{"compound": "Ti2V", "space_group": "Cmmm, #65", "method": "r2SCAN", "mean atomic volume [Å3/atom]": 16.6}
{"compound": "Ta2NbW3Mo6", "space_group": "Immm", "method": "r2SCAN", "mean atomic volume [Å3/atom]": 16.2}
{"compound": "Ba3Sr3Ge4", "space_group": "Amm2", "method": "r2SCAN", "mean atomic volume [Å3/atom]": 34.8}
{"compound": "K5LiBi2", "space_group": "P63/mmc", "method": "r2SCAN+rVV10", "mean atomic volume [Å3/atom]": 41.9}
{"compound": "Cs3NaSe6U2", "space_group": "C2/m, #12", "method": "r2SCAN+rVV10", "mean atomic volume [Å3/atom]": 33.0}
{"compound": "FrK4Br5", "space_group": "Immm", "method": "r2SCAN+rVV10", "mean atomic volume [Å3/atom]": 38.3}
{"compound": "Bi2GeY4", "space_group": "I-42d, #122", "method": "r2SCAN+rVV10", "mean atomic volume [Å3/atom]": 27.7}
{"compound": "Po4ThTl4", "space_group": "C2/m, #12", "method": "r2SCAN+rVV10", "mean atomic volume [Å3/atom]": 38.0}
{"compound": "Li23Sr6", "space_group": "Fm-3m", "method": "r2SCAN", "mean atomic volume [Å3/atom]": 28.7, "experimental value": "volume = 29.39 Å³/atom (diffraction)"}
{"compound": "BaMg3Sn3", "space_group": "P21/m, #11", "method": "r2SCAN", "mean atomic volume [Å3/atom]": 29.8}
{"compound": "Rb2MnCl5", "space_group": "I4mm", "method": "r2SCAN+U+rVV10", "mean atomic volume [Å3/atom]": 29.6}
{"compound": "Pt5Si2Y2", "space_group": "P4/mmm, #123", "method": "r2SCAN", "mean atomic volume [Å3/atom]": 17.1}
{"compound": "C4H6AgN3O3S", "space_group": "P-1, #2", "method": "r2SCAN+rVV10", "mean atomic volume [Å3/atom]": 10.4, "experimental value": "volume = 11.33 Å³/atom (296 K, diffraction)"}
{"compound": "Mg4In3Bi2", "space_group": "P-1", "method": "r2SCAN+rVV10", "mean atomic volume [Å3/atom]": 24.9}
{"compound": "C10H8Cl2N8Zn", "space_group": "Cc, #9", "method": "r2SCAN+rVV10", "mean atomic volume [Å3/atom]": 11.3}
{"compound": "AgAu2PtSc4", "space_group": "R-3m, #166", "method": "r2SCAN", "mean atomic volume [Å3/atom]": 19.1}